{"formula": "Zn2AsBr", "sg": "I-42d", "xc": "r2SCAN meta-GGA", "lowest optical phonon at the zone centre (negative if imaginary) [cm⁻¹]": 37.45, "mean electronic relative permittivity": 6.338, "long-wavelength refractive index (mean over directions)": 2.518}
{"formula": "rock-salt titanium(IV) carbide", "sg": "Fm-3m", "case": "+0.5% axial strain in the [110] direction", "xc": "DFT (PBEsol)", "lowest optical phonon at the zone centre (negative if imaginary) [cm⁻¹]": 532.8}
{"formula": "Ag8Al", "sg": "I4/mmm", "case": "+3% isotropic strain within the (110) plane", "xc": "EAM (force field)", "lowest optical phonon at the zone centre (negative if imaginary) [cm⁻¹]": 68.90}
{"formula": "MgAg2SnSe4", "sg": "I-42m", "xc": "HSE06 hybrid DFT", "lowest optical phonon at the zone centre (negative if imaginary) [cm⁻¹]": 38.04}
{"formula": "half-Heusler niobium iron antimonide", "case": "-1% isotropic strain within the (001) plane", "xc": "DFT (PBEsol)", "lowest optical phonon at the zone centre (negative if imaginary) [cm⁻¹]": 206.2, "mean lattice thermal conductivity at 300 K [W/(m K)]": 29.52, "lattice thermal conductivity across the c axis at 300 K [W/(m K)]": 29.95, "lattice thermal conductivity along the c axis at 300 K [W/(m K)]": 28.65, "mean lattice thermal conductivity at 300 K with a single isotope of each element [W/(m K)]": 29.80, "experiment": "unstrained NbFeSb (F-43m): thermal conductivity = 17 W/(m K) (polycrystal, 295 K)"}
{"formula": "SrCa2O3", "sg": "P-3m1", "xc": "SOGGA11", "lowest optical phonon at the zone centre (negative if imaginary) [cm⁻¹]": 100.4, "mean electronic relative permittivity": 4.026, "long-wavelength refractive index (mean over directions)": 2.006, "birefringence (extraordinary less ordinary index)": -0.003}
{"formula": "delafossite silver indium oxide", "case": "+2% [11-20] uniaxial strain, lateral dimensions fixed", "xc": "SOGGA", "lowest optical phonon at the zone centre (negative if imaginary) [cm⁻¹]": 84.37}
{"formula": "Mn2CoSn", "sg": "F-43m", "case": "+1% biaxial strain in the (111) plane", "xc": "r2SCAN meta-GGA", "lowest optical phonon at the zone centre (negative if imaginary) [cm⁻¹]": 131.4}
{"formula": "LaBi2O4Br", "sg": "P4/mmm", "case": "-1.6% axial strain in the [100] direction", "xc": "DFT (PBEsol)", "lowest optical phonon at the zone centre (negative if imaginary) [cm⁻¹]": 52.76, "mean electronic relative permittivity": 6.186, "long-wavelength refractive index (mean over directions)": 2.487}
{"formula": "BaMgTe2", "sg": "R-3m", "xc": "DFT (PBEsol)", "lowest optical phonon at the zone centre (negative if imaginary) [cm⁻¹]": 82.57, "mean electronic relative permittivity": 7.860, "long-wavelength refractive index (mean over directions)": 2.804}
{"formula": "Ag3TaSSe3", "sg": "R3m", "xc": "r2SCAN meta-GGA", "lowest optical phonon at the zone centre (negative if imaginary) [cm⁻¹]": 35.85, "mean electronic relative permittivity": 4.854, "long-wavelength refractive index (mean over directions)": 2.203, "birefringence (extraordinary less ordinary index)": 0.026}
{"formula": "δ-AuSn", "sg": "P63/mmc", "case": "-2.4% biaxial strain in the (0001) plane", "xc": "PET-OMat-S (machine-learned potential)", "lowest optical phonon at the zone centre (negative if imaginary) [cm⁻¹]": 52.09}